With DFT-r2SCAN, we obtain for Ca₃SiN₃ (R-3, #148) a volume of 15.3 Å³ per atom. With DFT-r2SCAN, we obtain for LaSnF7 (P21/c) a volume of 16.4 Å³ per atom. With r2SCAN0, we obtain for Sc3Al5O12 (Ia-3d) a volume of 9.8 Å³ per atom. In the lab, MgAl2S4 (Pnma) shows a volume of 19.10 Å³/atom (diffraction). With DFT-r2SCAN, we obtain for MgAl₂S₄ (Cccm, #66) a volume of 20.2 Å³ per atom. With r2SCAN+D4, we obtain for LiZrGe (P4/nmm, #129) a volume of 17.5 Å³ per atom. Calculations on Sn₄SbSe₇ (P-3m1, #164) with r2SCAN+rVV10 yield a volume of 26.4 Å³ per atom. With DFT-r2SCAN, we obtain for Sr₆YAl(BO₃)₆ (R-3, #148) a volume of 12.1 Å³ per atom. Calculations on ordered ZnSe₀.₂₅S₀.₇₅ (I-42m, #121) with DFT-r2SCAN yield a volume of 20.3 Å³ per atom. Calculations on NiAs-type ScTe (P63/mmc) with DFT-r2SCAN yield a volume of 25.7 Å³ per atom. With DFT-r2SCAN, we obtain for TiSnO₄ (P-42₁m, #113) a volume of 11.3 Å³ per atom. Calculations on Ta₃O₇F (Cmmm, #65) with DFT-r2SCAN yield a volume of 14.2 Å³ per atom. As measured, Ba2YInTe5 (Cmc21) has a volume of 35.49 Å³/atom (153 K, diffraction). Calculations on Ba₂YInTe₅ (Cmc2₁, #36) with r2SCAN+rVV10 yield a volume of 36.2 Å³ per atom. With r2SCAN+rVV10, we obtain for HgIn₂Ga₂As₄S (R3m, #160) a volume of 25.4 Å³ per atom. With r2SCANh, we obtain for CaW₂O₆ (Pnma, #62) a volume of 12.4 Å³ per atom. Calculations on ErMnAl (Imma, #74) with DFT-r2SCAN yield a volume of 19.4 Å³ per atom. Experiment gives KCuTe (P63/mmc) a volume of 28.57 Å³/atom (diffraction). With r2SCAN+rVV10, we obtain for KCuTe (P6₃/mmc, #194) a volume of 27.9 Å³ per atom. With DFT-r2SCAN, we obtain for Ti₄WIr₃ (Im-3m, #229) a volume of 15.0 Å³ per atom. Calculations on LiBa2RuO6 (Fm-3m) with DFT-r2SCAN yield a volume of 13.1 Å³ per atom. Calculations on Sc₅Si₆ (Cmmm, #65) with r2SCAN+rVV10 yield a volume of 17.6 Å³ per atom. Calculations on Pr₃Pd₂Ge₃ (Cmcm, #63) with DFT-r2SCAN yield a volume of 23.3 Å³ per atom. With HSE06+D3, we obtain for Ag₂ZnGeTe₄ (I-4, #82) a volume of 29.1 Å³ per atom. With DFT-HSE06, we obtain for Cd₄BeSe₅ (I-4, #82) a volume of 26.0 Å³ per atom. With r2SCAN+rVV10, we obtain for Ni₂Sb₃Te (Pm, #6) a volume of 21.3 Å³ per atom. With DFT-HSE06, we obtain for Y₂CTe (R-3m, #166) a volume of 22.2 Å³ per atom.